hexagonal Hf3NbB8 in P6/mmm was studied in PET-OMAD-S (machine-learned potential), where its E_f equals -1.0 eV atom⁻¹.
Within DFT-r2SCAN, tetragonal TaSiC2 in P-4m2 is found to have an E_f of 0.1 eV atom⁻¹.
As measured, unstrained HfPtSi (Pnma) has a volume of 15.91 Å³/atom (diffraction). cubic HfPtSi in F-43m (under biaxial strain of -0.75% in the (111) plane) was studied in rSCAN, where its V/N equals 18 Å³ per atom.
Within DFT-r2SCAN, tetragonal Ti2PtAl in I4/mmm is found to have a DOS near EF (about ±0.2 eV) of 1.113 states/eV per atom, a ⟨vF⟩ of 3.594 10⁵ m/s, a ħω_p (directional average) of 5.592 eV, a ħω_p,ab of 5.967 eV, a ħω_p,c of 4.755 eV and a product of resistivity and electron mean free path, averaged over directions of 6.822 10⁻¹⁶ Ω m².
When CuAlO2 (R-3m) is measured, the bulk modulus is 200 GPa (high-pressure X-ray diffraction). delafossite CuAlO2 in R-3m (8 GPa) was studied in DFT-PBEsol, where its bulk modulus B equals 215 GPa.
trigonal SrAs2O6 in P-31m was studied in PET-OMAD-S (machine-learned potential) (remark: without LO-TO splitting), where its maximum zone-center phonon frequency (no LO-TO splitting) equals 720 cm⁻¹.
Experiment gives TiPt3 (Pm-3m) a = 3.898 Å (L1_2, 298 K). Within DFT-PBEsol, L12 TiPt3 in Pm-3m is found to have a crystal density of 17.73 g cm⁻³, an average nearest-neighbor distance ⟨dNN⟩ of 2.757 Å, an a-axis lattice constant of 3.899 Å and a mean bond length between the Pt site and its 12 nearest neighbours of 2.757 Å.
rhombohedral AuAlGa in R-3m (2/2 superlattice) was studied in DFT-PBEsol, where its calculated energy band gap equals 0.0 eV.
Within PET-OMAD-S (machine-learned potential), cubic Ba4S3O in Pm-3m is found to have a V/N of 30 Å³ per atom.
Within DFT-PBE, hexagonal NbB2 is found to have a basal-plane ρλ of 6.120 10⁻¹⁶ Ω m² and a ρ0 × λ (∥ c) of 5.949 10⁻¹⁶ Ω m².
In the lab, BeO (P63mc) at ambient pressure shows a longitudinal speed of sound of 12.16 km/s (298 K). In the lab, BeO (bromellite, P63mc) at ambient pressure shows a C33 of 494 GPa (298 K) and a C44 of 153 GPa (298 K). In the lab, BeO (hexagonal, P63mc) at ambient pressure shows a C13 of 88.48 GPa (single crystal, 298 K) and a Poisson's ratio of 0.26 (ceramic, 99.5% pure). In the lab, BeO (wurtzite, P63mc) at ambient pressure shows a transverse speed of sound of 7.279 km/s (298 K, Hill average of single-crystal elastic constants, ultrasonic pulse). wurtzite BeO (6 GPa) was studied in DFT-PBEsol, where its elastic stiffness c13 equals 105.5 GPa, its elastic stiffness c33 equals 509.3 GPa, its elastic stiffness c44 equals 140.5 GPa, its ν (Hill average) equals 0.228, its longitudinal acoustic velocity (polycrystalline average) equals 12.07 km/s and its S-wave velocity of the polycrystalline material equals 7.163 km/s.
tetragonal WGeTa in I4mm was studied in DFT-PBEsol, where its product of resistivity and electron mean free path, averaged over directions equals 8.342 10⁻¹⁶ Ω m², its basal-plane ρλ equals 10.50 10⁻¹⁶ Ω m², its ρ0 × λ (∥ c) equals 5.910 10⁻¹⁶ Ω m², its ν (Hill average) equals 0.338, its longitudinal acoustic velocity (polycrystalline average) equals 4.668 km/s and its S-wave velocity of the polycrystalline material equals 2.309 km/s.
Within DFT-PBE, hexagonal ReB2 is found to have an E_f of -0.4 eV atom⁻¹.
rock-salt BaO in Fm-3m was studied in DFT-PBE, where its V/N equals 22 Å³ per atom.
rock-salt TiC was studied in DFT-PBE, where its DOS near EF (about ±0.2 eV) equals 0.150 states/eV per atom and its ⟨vF⟩ equals 5.697 10⁵ m/s.
tetragonal BAl2P2As in I-4m2 was studied in SCAN, where its elastic stiffness c13 equals 67.33 GPa, its elastic stiffness c33 equals 197.8 GPa, its elastic stiffness c44 equals 71.58 GPa, its ν (Hill average) equals 0.243, its empirically estimated Vickers hardness equals 9.397 GPa and its longitudinal acoustic velocity (polycrystalline average) equals 7.686 km/s.
Within DFT-PBEsol, cubic Laves phase HfW2 is found to have an intrinsic resistivity at 300 K of 11 μΩ cm.
As measured, ZnTe (F-43m) has a bulk modulus of 51 GPa (zincblende). Within DFT-PBEsol, cubic ZnTe in F-43m is found to have a bulk modulus B of 52 GPa.
Within DFT (LDA), zinc-blende CdTe in F-43m (+2% biaxial strain in (001), no Poisson relaxation) is found to have a strain energy of 7.734 meV/atom and a mean in-plane normal stress in the tension-positive convention of 1.824 GPa.
Mg4Ag4Sb3As in P-43m was studied in DFT-PBEsol, where its E_f equals -0.2 eV atom⁻¹.
hexagonal BaAu2 in P6/mmm (under biaxial strain of +0.5% in the (10-10) plane) was studied in DFT-r2SCAN, where its DOS near EF (about ±0.2 eV) equals 0.319 states/eV per atom, its ⟨vF⟩ equals 6.239 10⁵ m/s, its ħω_p (directional average) equals 4.180 eV, its product of resistivity and electron mean free path, averaged over directions equals 24.22 10⁻¹⁶ Ω m², its strain energy equals 0.237 meV/atom and its mean in-plane normal stress in the tension-positive convention equals 0.281 GPa.
Heusler ZrCu2In was studied in DFT-PBEsol (remark: without LO-TO splitting), where its maximum zone-center phonon frequency (no LO-TO splitting) equals 193 cm⁻¹.
Measurements on YPO4 (I41/amd) find a bulk modulus of 149 GPa (zircon, 300 K, synchrotron powder XRD). xenotime YPO4 in I41/amd was studied in DFT-PBEsol, where its bulk modulus B equals 147 GPa.
When unstrained LiAlSi (F-43m) is measured, the volume is 17.38 Å³/atom (diffraction). Within MACE-MPA-0 (machine-learned potential), LiAlSi in F-43m (+1% biaxial strain in the (110) plane) is found to have a V/N of 17 Å³ per atom.